AsCuH2O4 (Pna2_1), uniaxial [010] strain of -0.5% by GGA-PBE (remark: doubtful: the gap is so narrow that the bands may be inverted) → mean electron effective mass 0.53 m_e
α-cesium chloride, ε_biax = -1% in the (111) plane by GGA-PBEsol → energy relative to the unstrained cell 0.708 meV/atom, mean in-plane stress, positive in tension -0.338 GPa
ordered Si0.5Ge0.5 (R-3m), ε_biax = +1% in the (10-10) plane by HSE → calculated band gap 0.9 eV; vs observed: Si0.5Ge0.5 (alloy, amorphous): optical gap = 1.45 eV (film, hydrogenated a-Si,Ge:H, about 50 at.% Ge, glow discharge, Tauc plot)
CN2Nb3Ta3 (P3m1), ε_biax = -2.25% in the (0001) plane by MACE-MPA-0 (machine-learned potential) → volume 13 Å³/atom
Co3Cu2Fe2Pt7 (P4mm) by EAM (force field) → elastic constant C44 90.26 GPa, Poisson's ratio (Hill average) 0.373, longitudinal speed of sound in a polycrystal 4.245 km/s, transverse speed of sound in a polycrystal 1.908 km/s, elastic Debye temperature 273.5 K
ordered CuIn0.5Al0.5O2 (C2/m), uniaxial [100] strain of +1% by GGA-PBEsol (remark: doubtful) → hole mass (harmonic mean over directions) 3.014 m_e, uniaxial stress, positive in tension 2.900 GPa
BLaPt3 (P6/mmm), ε_biax = +0.8% in the (0001) plane by r2SCAN+rVV10 → calculated band gap 0.0 eV
Au2CaCd (Fm-3m), cell parameters taken from CaPd2Cd by GGA-PBEsol → mean distance to the nearest neighbour 2.878 Å, mean distance from the Au site to its 8 nearest neighbours 2.878 Å
boron arsenide (P6_3/mmc) by GGA-PBE → density of states within about 0.2 eV of the Fermi level 0.315 states/eV per atom, mean Fermi velocity 11.12 10⁵ m/s, energy relative to the zinc blende structure 999.0 meV/atom
ordered SnS0.5Se0.5 (Pmm2) by GGA-PBEsol → longest distance from S to its first shell of neighbours 3.090 Å
NaAgH2O2 (Pm) by GGA-PBE → lattice constant a 3.414 Å, lattice constant b 3.497 Å, lattice constant c 5.934 Å, density 3.961 g/cm³, mean distance to the nearest neighbour 1.457 Å, β of the conventional cell 102.7 °
Li2N2O3S3 (C2) by r²SCAN → volume 15 Å³/atom
YSc2AlN4 (Cm), +2% biaxial strain in the (001) plane by GGA-PBEsol → lattice constant a 10.73 Å, lattice constant b 3.228 Å, lattice constant c 5.476 Å, density 4.659 g/cm³, mean distance to the nearest neighbour 2.193 Å, shortest distance from Sc to its first shell of neighbours 2.155 Å
HfPtS4 (P2/m), uniaxial [001] strain of +0.8% by MACE-MPA-0+D3(BJ) (machine-learned potential) → energy relative to the unstrained cell 0.328 meV/atom, uniaxial stress, positive in tension 0.650 GPa
BaCdPb2 (Amm2) by SevenNet-0 (machine-learned potential) (remark: doubtful: it relaxed to a cell whose proportions differ from the given one's by over 8%) → volume 37 Å³/atom
SiSn (P63mc) by GGA-PBEsol (remark: doubtful: it includes the strain energy of another functional's geometry) → energy relative to the P2/c structure -56.75 meV/atom
ordered Ba0.5Sr0.5TiO3 (Pm), uniaxial [100] strain of -3% by LDA+U → mean electron effective mass 0.66 m_e
NbO8Si2Y (I-4m2) by RPBE → hole mass (harmonic mean over directions) 2.528 m_e
AlGaInP3 (P6_3mc) by r²SCAN → formation energy -0.5 eV/atom
BiSbSe2Te (R3m) by PBE+D3(BJ) (remark: without LO-TO splitting) → highest zone-center phonon frequency 182 cm-1; vs observed: highest zone-centre phonon = 186.6 cm⁻¹ (5 K, polarised Raman scattering)
3C-silver by GGA-PBEsol → elastic constant C44 53.02 GPa, transverse speed of sound in a polycrystal 1.796 km/s, elastic Debye temperature 236.0 K; vs observed: C44 = 46.1 GPa, transverse speed of sound = 1.61 km/s (polycrystal, 295 K), Debye temperature = 214 K (from elastic constants, from experimental elastic constants)
ferroelectric orthorhombic zirconia by GGA-PBEsol → longest distance from O to its first shell of neighbours 2.250 Å
Sn2PBr (Amm2), at 1.5 GPa by LDA (remark: doubtful) → density of states within about 0.2 eV of the Fermi level 0.132 states/eV per atom
VPtSe4 (P-3m1) by r2SCAN+rVV10 → density of states within about 0.2 eV of the Fermi level 0.429 states/eV per atom, spin polarisation near the Fermi level 72.06 %, largest spin moment on one atom 1.595 μB
potassium monofluorophosphate (Pnma), +2.4% [100] uniaxial strain, lateral dimensions fixed by r²SCAN → mean electron effective mass 0.53 m_e
zinc-blende cadmium telluride, uniaxial [111] strain of -1% by HSE → calculated smallest direct gap 1.377 eV; vs observed: unstrained CdTe (F-43m): band gap = 1.45 eV (bulk)
ordered Ge0.5Sn0.5O2 (P-4m2), cell parameters taken from HfSnO4 by HSE06@PBE → calculated smallest direct gap 1.136 eV
L11 NiCu (R-3m), at 1.5 GPa by GGA-PBEsol → lattice constant a 2.465 Å, lattice constant c 12.18 Å, density 9.508 g/cm³, mean distance to the nearest neighbour 2.465 Å
hafnium oxide (Pca2_1) by PET-MAD-S 1.6 (machine-learned potential) → volume 11 Å³/atom; vs observed: HfO2 (P21/c): volume = 11.53 Å³/atom (diffraction)
cubic aluminum phosphide, cell parameters taken from GaP by GGA-PBEsol → mean electronic relative permittivity 8.369, long-wavelength refractive index (mean over directions) 2.893, birefringence (extraordinary less ordinary index) 0.000; vs observed: unstrained AlP (F-43m): electronic permittivity = 7.5 (300 K); unstrained AlP (zincblende, F-43m): refractive index = 3 (300 K)
wurtzite zinc oxide (P6_3mc), ε_biax = +3% in the (0001) plane by GW (G0W0@PBE) → calculated band gap 2.0 eV; vs observed: unstrained ZnO (wurtzite, P63mc): band gap = 3.2 eV
strontium titanate (Amm2), at p = 4.5 GPa by GGA-PBEsol → calculated smallest direct gap 2.193 eV; vs observed: SrTiO3 (perovskite, Pm-3m) at ambient pressure: smallest direct gap = 3.75 eV (ellipsometry)